Computed values

| compound | symmetry | system | functional | incompressibility [GPa] | experiment |
|---|---|---|---|---|---|
| niobium diphosphide | I4/mmm | in the NbAs₂ lattice | DFT-PBEsol | 65 | - |
| Zr₅CN₄ | R3̄m | - | PET-MAD-S 1.6 (machine-learned potential) | 214 | - |
| TiWAl10 | P312 | - | EAM (force field) | 68 | - |
| Au₂BrF | I4₁md | - | PBE+D3(BJ) | 24 | - |
| body-centered cubic metallic lithium | - | - | PBEsol+D3(BJ) | 16 | bulk modulus 12.4 GPa (from measured elastic constants) |
| B2 TiRu | - | - | DFT-PBE | 218 | - |
| zirconium germanate | P4̄2₁m | - | SevenNet-l3i5 (machine-learned potential) | 194 | ZrGeO4 (I41/a): bulk modulus 238 GPa |
| aluminium phosphide | P6₃mc | in the AlAs lattice | MACE-MPA-0 (machine-learned potential) | 59 | unstrained AlP (F-43m): bulk modulus 95 GPa |